Computed values

Sr₃RuO₅ in P4/mbm | r2SCAN | volume 15 Å³/atom
SrMgIn in Pnma, no spin | r2SCAN | volume 31 Å³/atom
copper oxyselenite (Cu₂O(SeO₃)) in P4₁ | r²SCAN+U | volume 12 Å³/atom
vanadium pentoxide (V₂O₅) in Pnma | r²SCAN+rVV10 | volume 12 Å³/atom [observed: V2O5 (Pmmn): volume = 12.65 Å³/atom (diffraction)]